Computed values

In the lab, PbTiO3 (P4mm) shows a volume of 12.68 Å³/atom (298 K, diffraction). We ran MACE-MPA-0 (machine-learned potential) on rhombohedral lead titanate (R3m, No. 160) and found that its mean atomic volume is 13 Å³/atom.
When rhombohedral Nb$_2$Li$_{16}$N$_8$O (R$\bar{3}$, No. 148) (-0.8% equibiaxial strain in (0001)) is calculated with PET-OMat-S (machine-learned potential), the mean atomic volume is 10 Å³/atom.